Calculated properties

| Compound | Space group | System | Theory | Remark | Result | experiment |
|---|---|---|---|---|---|---|
| InAl3P3Sb | #25 | -3% (001) biaxial strain | DFT-PBEsol | - | volume per atom 22.9 Å³ per atom | - |
| ZrSi | Pm-3m | - | LAK | doubtful: it includes the strain energy of another functional's geometry | total-energy difference E − E_Cmcm 719.5 meV atom⁻¹ | - |
| Au2MgSiO4 | #12 | - | DFT-PBEsol | doubtful: the gap is so narrow that the bands may be inverted | effective mass of electrons 0.28 m_e | - |
| Au2N2C2SO | #6 | +2% (001) biaxial strain | rVV10 | - | lowest Γ-point phonon frequency excluding acoustic modes (imaginary reported as negative) 47.96 cm-1 | - |
| ordered WS1.25Se0.75 | #156 | - | rVV10 | - | enthalpy of formation -0.72 eV per atom | - |
| Zn2SeTe | R3m | +1% biaxial strain in the (0001) plane | r2SCAN0 | - | calculated electronic band gap 2.48 eV | unstrained ZnSe0.5Te0.5 (alloy, F-43m): band gap 2.3 eV |
| CaCuMgSi2 (calcium copper magnesium silicide) | #119 | - | DFT-r2SCAN | - | average DOS within approximately ±0.2 eV of the Fermi level 0.190 states/eV per atom | - |
| MnCuGa | P63/mmc | +1.6% biaxial strain in the (11-20) plane | DFT-r2SCAN | - | average DOS within approximately ±0.2 eV of the Fermi level 0.487 states/eV per atom; spin polarization near the Fermi level -54.57 %; largest local spin magnetic moment μ_spin 3.869 μB; strain energy per atom 4.544 meV atom⁻¹; mean in-plane stress (negative in compression) 3.060 GPa | - |
| Zr2Se | P63/mmc | - | PET-MAD-S 1.6 (machine-learned potential) | - | lowest Γ-point phonon frequency excluding acoustic modes (imaginary reported as negative) 66.26 cm-1 | - |
| YAgSn2S4 (yttrium silver tin sulfide) | #10 | under uniaxial strain of -2% in the [001] direction | DD-r2SCANH | - | calculated direct gap E_g,dir 1.352 eV | - |
| AlB2-type ZrB2 | #191 | [0001]–[1-100] shear strain: +1.5% | PET-MAD-S 1.6 (machine-learned potential) | - | strain energy per atom 1.394 meV atom⁻¹; stress in shear 3.100 GPa | - |
| PbGe3 (lead germanide) | #166 | - | PBEsol+SOC | doubtful: it includes the strain energy of another functional's geometry | enthalpy of formation 0.19 eV per atom | - |
| C40 VSi2 | P6222 | - | CHGNet 0.3.0 (machine-learned potential) | - | volume per atom 12.7 Å³ per atom | volume 12.82 Å³/atom (diffraction) |
| Zr4MgSiC2 | P-6m2 | - | SCAN+rVV10 | - | average DOS within approximately ±0.2 eV of the Fermi level 0.522 states/eV per atom | - |
| D019 Fe3Sn | P63/mmc | +5.4% shear strain between [11-20] and [0001] | DFT-HSE06 | - | average DOS within approximately ±0.2 eV of the Fermi level 0.294 states/eV per atom; spin polarization near the Fermi level -18.75 %; largest local spin magnetic moment μ_spin 3.087 μB; strain energy per atom 4.213 meV atom⁻¹; stress in shear 1.865 GPa | unstrained Fe3Sn (P63/mmc): ordered moment 2.27 μB (single crystal, for Fe, 2 K, SQUID saturation magnetisation per Fe) |
| GaPSe4 | #112 | P = 0.5 GPa | r2SCAN+D3(BJ) | - | calculated electronic band gap 1.63 eV | - |
| Cu2GeTe3 | #44 | +1% (010) biaxial strain | DFT-r2SCAN | - | longest Cu–X distance (X = first-shell neighbor) 2.577 Å; relative change in the (010) interplanar spacing -0.643 % | - |
| ordered GaAs0.25Sb0.75 | #115 | - | DFT-PBEsol | - | C44 38.75 GPa; Poisson's ratio from the Hill-averaged bulk and shear moduli 0.261; estimated Vickers hardness (empirical correlation) 4.634 GPa; longitudinal wave velocity of the polycrystalline aggregate 4.149 km/s; polycrystalline transverse sound velocity 2.359 km/s; Debye temperature from elastic wave velocities 260.0 K | - |
| Sn3Ge4C3 | #8 | - | DFT-PBEsol | - | enthalpy of formation 0.52 eV per atom | - |
| K5AuI4 (potassium gold iodide) | #12 | - | DFT-r2SCAN | - | lowest Γ-point phonon frequency excluding acoustic modes (imaginary reported as negative) 31.11 cm-1 | - |
| CaScAg2Pb2 intermetallic | #164 | - | DFT-HSE06 | - | calculated electronic band gap 0.00 eV | - |
| VCr3B2 (vanadium chromium boride) | #42 | - | DFT-r2SCAN | - | average distance from V to its 15 nearest neighbors 2.539 Å | - |
| Y6InBiO2 | Fm-3m | +1% uniaxial strain along [110] | PET-OMAD-S (machine-learned potential) | - | volume per atom 21.3 Å³ per atom | - |
| Y3SeS2 | #164 | - | r2SCAN+SOC | - | average DOS within approximately ±0.2 eV of the Fermi level 0.471 states/eV per atom | - |